DFT results

- FeScO3 [P63/mmc, no. 194]: r2SCAN+U largest atomic moment 3.81 μB, magnetisation 0.00 T, lead of parallel spins over the best other order -216.9 meV per magnetic atom; vs experiment: FeScO3 (R3c): ordered moment = 3.71 μB (for Fe, 5 K, neutron powder diffraction)
- Ni3CuGaGe3 [Pm, no. 6]: r2SCAN+rVV10 density 8.15 g/cm³, cohesive energy 4.46 eV/atom, states at Fermi level 0.287 per eV per atom
- SrMn3HfN5 [Cmc21, no. 36]: r²SCAN density 6.65 g/cm³, energy above competing phases 210 meV/atom, cohesive energy 4.97 eV/atom
- Mn3WN4 [Pmn21]: r²SCAN net moment per magnetic atom with spins free to turn 0.00 μB